| crystal | space group | case | functional | result | measured |
|---|---|---|---|---|---|
| PbSO4 | Pmn21, #31 | - | SevenNet-l3i5 (machine-learned potential) | G_H 16.81 GPa; Young's modulus (Voigt–Reuss–Hill average) 42.16 GPa | - |
| B2 AlRh | - | - | PBEsol | G_H 96.05 GPa; Young's modulus (Voigt–Reuss–Hill average) 249.9 GPa; elastic stiffness coefficient c11 305.6 GPa; elastic stiffness coefficient c12 160.7 GPa; elastic stiffness coefficient c44 116.0 GPa; direction-averaged Drude plasma frequency 4.913 eV | - |
| L12-ordered NiPd3 | - | - | EAM (force field) | G_H 53.17 GPa; Young's modulus (Voigt–Reuss–Hill average) 145.4 GPa; elastic stiffness coefficient c11 223.1 GPa; elastic stiffness coefficient c12 162.9 GPa; elastic stiffness coefficient c44 77.83 GPa; Poisson's ratio (Voigt–Reuss–Hill average) 0.368 | - |
| RuNi3CuAl5 | P4mm, #99 | - | SevenNet-0 (machine-learned potential) | G_H 31.31 GPa; Young's modulus (Voigt–Reuss–Hill average) 87.81 GPa; elastic stiffness coefficient c11 174.9 GPa; elastic stiffness coefficient c12 139.2 GPa; elastic stiffness coefficient c13 138.2 GPa; elastic stiffness coefficient c33 167.2 GPa | - |
| MgO | F-43m, #216 | - | rigid-ion Morse (force field) | G_H 29.96 GPa; Young's modulus (Voigt–Reuss–Hill average) 83.04 GPa; elastic stiffness coefficient c11 135.6 GPa; elastic stiffness coefficient c12 114.2 GPa; elastic stiffness coefficient c44 57.88 GPa | MgO (Fm-3m): Young's modulus 310 GPa (at room temperature, on a single crystal); MgO (periclase, Fm-3m): shear modulus 130.8 GPa (single crystal, 298 K, Hill average from single-crystal moduli) |
| WSn2 | P6422 | - | PBE | G_H 65.89 GPa; Young's modulus (Voigt–Reuss–Hill average) 169.1 GPa; elastic stiffness coefficient c11 214.6 GPa; elastic stiffness coefficient c12 70.11 GPa; elastic stiffness coefficient c13 91.16 GPa; elastic stiffness coefficient c33 243.9 GPa | - |
| InC | Fm-3m | - | SevenNet-l3i5 (machine-learned potential) | G_H 16.12 GPa; Young's modulus (Voigt–Reuss–Hill average) 46.37 GPa; elastic stiffness coefficient c11 126.6 GPa; elastic stiffness coefficient c12 124.3 GPa; elastic stiffness coefficient c44 48.48 GPa; Poisson's ratio (Voigt–Reuss–Hill average) 0.438 | - |
| Cd2ZnTe3 | I-4m2, #119 | - | PET-MAD-S 1.6 (machine-learned potential) | G_H 16.31 GPa; Young's modulus (Voigt–Reuss–Hill average) 43.16 GPa; elastic stiffness coefficient c11 66.16 GPa; elastic stiffness coefficient c12 20.79 GPa; elastic stiffness coefficient c13 34.11 GPa; elastic stiffness coefficient c33 55.70 GPa | - |
| RuRhAl2 | Pm, #6 | - | SevenNet-l3i5 (machine-learned potential) | G_H 71.96 GPa; Young's modulus (Voigt–Reuss–Hill average) 192.5 GPa; Poisson's ratio (Voigt–Reuss–Hill average) 0.337; longitudinal acoustic velocity (polycrystalline average) 6.079 km/s; transverse elastic wave velocity in the polycrystal 3.011 km/s; Debye temperature from elastic constants 422.7 K | - |
| ZrSi3C2Ge2 | Pm, #6 | - | SevenNet-l3i5 (machine-learned potential) | G_H 25.05 GPa; Young's modulus (Voigt–Reuss–Hill average) 70.10 GPa; Poisson's ratio (Voigt–Reuss–Hill average) 0.399; longitudinal acoustic velocity (polycrystalline average) 5.878 km/s; transverse elastic wave velocity in the polycrystal 2.406 km/s; Debye temperature from elastic constants 318.2 K | - |
| KAg2I3 | Cmcm, #63 | - | SevenNet-0 (machine-learned potential) | G_H 3.12 GPa; Young's modulus (Voigt–Reuss–Hill average) 8.42 GPa; Poisson's ratio (Voigt–Reuss–Hill average) 0.348; longitudinal acoustic velocity (polycrystalline average) 1.740 km/s; transverse elastic wave velocity in the polycrystal 0.841 km/s; Debye temperature from elastic constants 82.40 K | - |
| SnS | Fm-3m | on the lattice of SnSe | PBE | G_H 25.04 GPa; Young's modulus (Voigt–Reuss–Hill average) 60.07 GPa; elastic stiffness coefficient c11 77.98 GPa; elastic stiffness coefficient c12 11.00 GPa; elastic stiffness coefficient c44 20.58 GPa; Poisson's ratio (Voigt–Reuss–Hill average) 0.200 | unstrained SnS (Pnma): shear modulus 23.11 GPa (polycrystal, 97% dense, ultrasonic speeds), Young's modulus 39.6 GPa (ultrasonic pulse echo), Poisson's ratio 0.37 (ultrasonic pulse echo) |